formula & symmetry & case & functional & remark & result & lab value \\
\hline
MgCdSn2O6 & R3, #146 & - & SevenNet-l3i5+D3(BJ) (machine-learned potential) & - & elastic constant C44 47.67 GPa; Poisson's ratio (Hill average) 0.317 & - \\
K4BiSbO5 & Amm2, #38 & - & SCAN & doubtful: it includes the strain energy of another functional's geometry & formation energy -1.45 eV per atom & - \\
Sb2SSeTe & R3m, #160 & - & HSE06@PBE & - & calculated band gap 0.74 eV & - \\
MnAsO3 & R3m & - & PBEsol & - & magnetic moment 0.80 μB per atom & - \\
HfTiGeSi3 & C2 & - & PBE & doubtful: it includes the strain energy of another functional's geometry & formation energy -0.45 eV per atom & - \\
ordered MoSe1.5Te0.5 & Pmn21, #31 & - & HSEsol & - & calculated widest gap near the Fermi level 1.156 eV; calculated gap between filled and empty levels 1.156 eV & MoSe1.5Te0.5 (alloy, P63/mmc): optical gap 1.42 eV (1 layer, photoluminescence peak) \\
Cd3Hg2S3Se2 & R3m, #160 & (11-20)-oriented surface, slab thickness = 6.4 Å & PBE & - & ionization energy 5.64 eV & - \\
InAl3N4 & P3m1 & Ti substituting for In, 1 in 4 & PW91 & doubtful: the moment doesn't fit the electron count, so bands are partly filled on this k-mesh & net spin moment of the cell 0.575 μB; largest spin moment on one atom 0.193 μB & - \\
NaLiTaNbO6 & R3 & - & LDA & doubtful & electron effective mass 2.01 electron masses & - \\
NbMoN2 & P-6m2, #187 & - & PBEsol & - & volume 10.1 Å³ per atom & - \\
ordered Zn0.5Cd0.5O & P4/mmm, #123 & - & r2SCAN & - & density 7.528 g/cm³; mean distance to the nearest neighbour 2.258 Å; mean distance from Cd to its 6 nearest neighbours 2.262 Å; mean distance from Zn to its 6 nearest neighbours 2.262 Å & - \\
YSc2In2N5 & Immm, #71 & (010)-oriented surface, slab thickness = 9.3 Å & PBE & - & calculated smallest direct gap 0.941 eV & - \\
tetragonal GeO2 & - & (001)-oriented surface, slab thickness = 8.7 Å & HSE06@PBE & - & calculated band gap 2.05 eV & bulk GeO2 (rutile, P42/mnm): band gap 4.68 eV (10 K, optical absorption) \\
ordered W0.5Mo0.5S2 & Cm, #8 & two-dimensional crystal, 2-layer & LDA & doubtful & ionization energy 5.59 eV & - \\
W3MoS5Se3 & P3m1, #156 & substitutional Cl impurity at the Se site (ClSe) (site 1 of 3), 1-in-9 replacement & PBE+D3(BJ) & doubtful & net spin moment of the cell 0.187 μB; largest spin moment on one atom 0.029 μB & - \\
rutile-type MgH2 & - & (001)-oriented surface, slab thickness = 12.0 Å & r2SCAN & - & electron affinity 1.73 eV & - \\
Mg3STe2 & P-3m1, #164 & (11-20)-oriented surface, slab thickness = 10.0 Å & WC & doubtful: it includes the strain energy of another functional's geometry & surface energy 0.69 J/m² & - \\
InGaAsN & Pmc21, #26 & - & PBEsol & - & energy of mixing from InGaN2 and InGaAs2 in the Pmc21 structure 94.36 meV/atom & - \\
ordered Ga0.5Al0.5N & - & slab model of the (100) surface, thickness ≈ 10 Å, indexed as {11-20} in the underlying hexagonal cell, Sb substituted for the outermost Al & HSE06@PBE & - & calculated smallest direct gap 3.389 eV & - \\
RbLaF4 & R-3m, #166 & (11-20)-oriented surface, slab thickness = 6.2 Å & PBEsol+D3(BJ) & - & electron affinity 0.69 eV & - \\
Y2LuScO6 & R3 & neutral Sc-on-Y antisite (site 1 of 2), 30-atom cell, from the pure elements & PBEsol & - & formation energy 0.31 eV & - \\
Li3Ga2 & R-3m, #166 & (0001)-oriented surface, slab thickness = 13.8 Å & PBEsol & - & density of states within about 0.2 eV of the Fermi level 0.385 states/eV per atom & - \\
low quartz (SiO2) & - & (0001)-oriented surface, slab thickness = 5.5 Å & HSE06@PBE & - & calculated band gap 5.43 eV & bulk SiO2 (quartz, P3121): band gap 9.0 eV (approximate) \\
RbLuOS & R3m, #160 & - & PBE & doubtful & hole mass (harmonic mean over directions) 0.573 m_e & - \\
Ge6S2SeTe3 & P1 & neutral S vacancy (site 1 of 2), 24-atom cell & PBEsol & - & calculated gap between filled and empty levels 0.000 eV & - \\
LiSbF2Br2 & Pmn21, #31 & (100)-oriented surface, slab thickness = 7.8 Å & PBEsol & - & electron affinity 3.59 eV & - \\
ordered Mg0.6Zn0.4O & Immm, #71 & (001)-oriented surface, slab thickness = 7.5 Å & PBE+D3(BJ) & - & calculated band gap 0.95 eV & - \\
trigonal Te & P3221, #154 & (0001)-oriented surface, slab thickness = 7.9 Å & PET-OMat-S (machine-learned potential) & - & surface energy 0.43 J/m² & - \\
SbVO4 & P4/nbm, #125 & - & PET-OMAD-S (machine-learned potential) & - & highest zone-centre vibration of the computed cell 751.5 cm⁻¹ & - \\
Fe3PtPdNi & Amm2, #38 & - & MACE-MPA-0 (machine-learned potential) & without LO-TO splitting & highest zone-center phonon 219 cm⁻¹ & - \\
PbCdTe2 & R-3m & (11-20) surface, 11.2 Å film & r2SCAN+rVV10 & - & electron affinity 4.54 eV & - \\
NbWMo2S8 & Pmm2, #25 & substitutional As impurity at the S site (AsS) (next to 1 Mo and 2 Nb), 1-in-16 replacement & r2SCAN+rVV10 & doubtful: it includes the strain energy of another functional's geometry & substitution energy 2.37 eV & - \\